First-principles data

Crystal & Space group & System & Method & Remark & Result & expt. \\
\hline
GaCuSe$_{2}$ & P3m1, #156 & - & r2SCAN & - & density of states within about 0.4 eV of the Fermi level 0.168 states/eV per atom & - \\
CaF2-type NiSi$_{2}$ (111) surface & - & slab thickness = 15.7 Å & PBE & - & surface energy 1.0 J/m² & - \\
AlGaPAs & R3m, #160 & - & PBEsol+D3(BJ) & - & theoretical widest gap near the Fermi level 1.261 eV; theoretical gap between filled and empty levels 1.261 eV & - \\
La3Al2GaO9 & P-3m1 & neutral La vacancy (site 1 of 2), 45-atom cell, from the pure elements & PBE & - & formation energy 11.4 eV & - \\
MoCrO$_{6}$ & Pm, #6 & - & r²SCAN+rVV10 & - & electron effective mass 5.16 electron masses & - \\
MoNbS$_{2}$Se$_{2}$ & P$\bar{6}$m2, #187 & selenium-site arsenic (AsSe), 1 out of 8 & r²SCAN+SOC & doubtful: it includes the strain energy of another functional's geometry & substitution energy 1.8 eV & - \\
AlCo$_{2}$Si$_{2}$ (0001) surface & P$\bar{3}$m1, #164 & slab thickness = 4.6 Å & PBE & - & work function 5.1 eV & - \\
Mo$_{2}$NbVO$_{10}$ & P4mm, #99 & neutral oxygen vacancy (Vac$_{O}$) (next to 1 V), supercell of 28 atoms & PBE & doubtful & density of states within about 0.4 eV of the Fermi level 0.307 states/eV per atom; spin polarisation near the Fermi level 5.63 % & - \\
ordered Hf$_{0.5}$Ti$_{0.5}$O$_{2}$ & P2$_{1}$2$_{1}$2, #18 & - & r2SCAN & - & theoretical widest gap near the Fermi level 3.138 eV; theoretical gap between filled and empty levels 3.138 eV & Hf0.5Ti0.5O2 (orthorhombic, Pbcn): optical gap = 3.42 eV (nanostructure, nanocrystalline sputtered film, allowed indirect transition, optical transmission) \\
wurtzite SiC (10$\bar{1}$0) surface & - & 8.0 Å thick hydrogen-passivated film & HSE06@PBE & - & ionization energy 5.6 eV & - \\
WGeSi & I4mm, #107 & germanium-site aluminum (AlGe), 20% Al doping & PBEsol & doubtful: the average over energy may be far from the value at the Fermi level itself, and can even change the other way & density of states within about 0.4 eV of the Fermi level 0.228 states/eV per atom & - \\
B3 MgO & - & - & r2SCAN & - & lattice constant a 4.558 Å & - \\
GaIn$_{5}$PSbAs$_{4}$ & Cm, #8 & - & SevenNet-l3i5 (machine-learned potential) & - & bulk modulus 47 GPa & - \\
Pt$_{3}$Rb$_{2}$S$_{4}$ & Fmmm, #69 & - & RPBE & doubtful & electron effective mass 1.05 electron masses & - \\
L11 CuNi & - & - & PBEsol & - & volume 11 Å³ per atom & - \\
ordered Hf$_{0.5}$Zr$_{0.5}$C (11$\bar{2}$0) surface & P$\bar{6}$m2, #187 & slab thickness = 10.0 Å & PBEsol & - & mean distance to the nearest neighbour 2.243 Å; distance between the film's outermost nuclei 8.315 Å; shortest distance between two atoms 2.141 Å & - \\
La$_{2}$O$_{2}$Se & P$\bar{3}$m1, #164 & - & PBEsol & - & theoretical widest gap near the Fermi level 2.348 eV; theoretical gap between filled and empty levels 2.348 eV & - \\
AlPd & - & (110)-oriented film, ~9 Å thick & PBE & - & work function 4.7 eV & - \\
SnGeSb$_{4}$Te$_{4}$Se$_{4}$ & - & freestanding sheet & PBE & - & ionization energy 4.8 eV & - \\
Sb7AsS12 & Pm & - & LDA & doubtful: it includes the strain energy of another functional's geometry & formation energy -0.3 eV per atom & - \\
CdSbS2Cl & Pnma & - & PET-OMat-S+D3(BJ) (machine-learned potential) & - & formation energy -0.7 eV per atom & - \\
rutile VO$_{2}$ & - & vanadium-site antimony (Sb$_{V}$), 1 out of 8 & PBE & doubtful: it includes the strain energy of another functional's geometry & substitution energy 4.5 eV & - \\
AgLi$_{4}$Cl$_{5}$ & I4/mmm, #139 & chlorine-site selenium (SeCl) (next to 1 Ag and 5 Li), 20% Se doping & r2SCAN & - & theoretical gap between filled and empty levels 0.000 eV & - \\
Ag & Cmcm, #63 & - & PBE & - & volume 18 Å³ per atom & Ag (Fm-3m): volume = 17.06 Å³/atom (diffraction) \\
CuAu-type In$_{0.5}$Ga$_{0.5}$As & - & neutral indium on the gallium site (InGa), vs. pure elements, 32 atoms/cell & MACE-MPA-0 (machine-learned potential) & - & formation energy 0.2 eV & - \\
In$_{3}$P$_{2}$As & Imm2, #44 & neutral arsenic on the phosphorus site (AsP), supercell of 30 atoms & HSEsol & - & theoretical widest gap near the Fermi level 0.933 eV; theoretical gap between filled and empty levels 0.933 eV & - \\
NbN (110) surface & I4$_{1}$md, #109 & slab thickness = 5.1 Å & HSE06 & - & ionization energy 3.1 eV & - \\
B2 AlPt & Pm$\bar{3}$m, #221 & - & PBE & - & density of states within about 0.2 eV of the Fermi level 0.341 states/eV per atom & - \\
Al$_{4}$Ni$_{3}$Pt & C2/m, #12 & platinum-site iridium (IrPt), 1 out of 4 & PET-MAD-S 1.6 (machine-learned potential) & - & substitution energy 0.0 eV & - \\
BaTeS$_{2}$ (100) surface & P$\bar{4}$2$_{1}$m, #113 & slab thickness = 7.2 Å & MACE-MPA-0+D3(BJ) (machine-learned potential) & - & surface energy 0.5 J/m² & - \\
OsNbLi$_{2}$O$_{6}$ & R$\bar{3}$, #148 & - & SevenNet-0 (machine-learned potential) & - & shear modulus (Hill average) 62.09 GPa; Young's modulus (Hill average) 159.9 GPa; highest zone-centre vibration of the computed cell 754.9 cm⁻¹ & - \\
Sn$_{3}$HfO$_{8}$ & C2/m, #12 & - & optB88-vdW & doubtful: it includes the strain energy of another functional's geometry & formation energy -2.4 eV per atom & - \\